Computed values

With MACE-MPA-0 (machine-learned potential), we obtain for NbTa<sub>2</sub>MoC<sub>4</sub> (Cmm2) a heat of formation of -0.21 eV atom⁻¹.

Calculations on Ni<sub>3</sub>Cu<sub>3</sub>Sn<sub>2</sub> (Pmm2) with MACE-MPA-0 (machine-learned potential) (remark: without LO-TO splitting) yield a highest optical phonon frequency at Γ of 215 cm^-1.

With DFT (PBE), we obtain for KRbCu2F6 (Fm-3m) an atomic volume of 13.9 Å^3/atom.

With DFT (PBEsol), we obtain for hcp Pd (P63/mmc) (-1% biaxial strain in the (10-10) plane) an atomic volume of 14.5 Å^3/atom. In experiments on unstrained Pd (Fm-3m), the volume is 14.75 Å³/atom (diffraction).